DFT results

GaB2P3 [Cmc21], +1.2% biaxial strain in the (100) plane; HSE06@PBE; calculated minimum direct band gap: 1.353 eV
BaNCTeCl [P21/m, monoclinic]; HSE06@PBE; calculated minimum direct band gap: 3.570 eV
CsPbCl2Br perovskite [P4/mmm, tetragonal], (100) in-plane biaxial strain of -2.4%; revPBE+D3(BJ); calculated minimum direct band gap: 1.858 eV; vs experimental value: unstrained CsPbCl2Br (alloy, Pnma): band gap = 2.88 eV
gallium selenide (GaSe), freestanding sheet; PBE+D3; calculated minimum direct band gap: 2.009 eV
cristobalite-type boron arsenate; HSE06@PBE; calculated minimum direct band gap: 6.888 eV
ordered Hf0.5Zr0.5O2 [P-4m2, tetragonal], external pressure of 2 GPa; HSE06@PBE; calculated minimum direct band gap: 6.361 eV
ordered SrZr0.5Hf0.5O3 [Amm2, orthorhombic], external pressure of 6 GPa; HSE06@PBE; calculated minimum direct band gap: 5.740 eV
ordered PbSe0.5Te0.5 [P4mm, tetragonal], +1% [001] uniaxial strain; PBEsol; calculated minimum direct band gap: 0.470 eV; vs experimental value: unstrained PbSe0.5Te0.5 (alloy, Fm-3m): band gap = 0.3 eV (300 K, optical gap)
SnHf3Se8 [P-4, tetragonal]; HSE06@PBE; calculated minimum direct band gap: 2.447 eV
wurtzite zinc telluride [P63mc, hexagonal]; LDA; calculated minimum direct band gap: 1.317 eV; vs experimental value: ZnTe (P63mc): band gap = 2.3 eV (nanostructure, micro-photoluminescence of single nanowires at room temperature)
ordered AlSe0.75S0.25 [P3m1, trigonal], +1.6% biaxial strain in (0001), no Poisson relaxation; LDA (VWN); calculated minimum direct band gap: 1.681 eV
PbZn5S6 [P3m1]; PBE0@PBE; calculated minimum direct band gap: 2.597 eV